DFT results

At the PBE level, perovskite cesium cadmium fluoride (+1.2% uniaxial deformation along [001]) shows a volume of 19.0 Å³/atom.
At the PBEsol level, La2Au2GeIn in P3m1 shows a calculated band gap of 0.00 eV.
At the PBE level, BAlSb$_{2}$ in R3m shows a shear modulus (Hill average) of 39.77 GPa, a Young's modulus (Hill average) of 98.25 GPa, an elastic constant C11 of 110.0 GPa, an elastic constant C12 of 31.86 GPa, an elastic constant C13 of 31.39 GPa and an elastic constant C33 of 153.5 GPa.
According to PBE, 1T-palladium ditelluride (biaxial ε$_{∥}$ = -1%, (0001) plane) has a volume of 24.9 Å³/atom. In the lab, unstrained PdTe2 (P-3m1) shows a volume of 23.90 Å³/atom (113 K, diffraction).
At the PBEsol level, TaSiC$_{2}$ in P6$_{3}$mc shows a density of 7.948 g/cm³, a mean distance to the nearest neighbour of 1.956 Å, a lattice constant a of 3.201 Å, a lattice constant c of 10.97 Å and a mean distance from the Ta site to its 4 nearest neighbours of 2.071 Å.
According to GFN1-xTB (tight binding), ordered Sc$_{0.25}$Ga$_{0.75}$N in Pm$\bar{3}$m (biaxial ε$_{∥}$ = +1.5%, (110) plane) has a lowest optical phonon at the zone centre (negative if imaginary) of 95.24 cm⁻¹.
According to PBE, NbW2ReSe8 in Pmm2 has an electron effective mass of 0.63 m_e.
According to PBEsol, Ru3Ir2Co in C2/m has a magnetic moment of 0.08 μB/atom.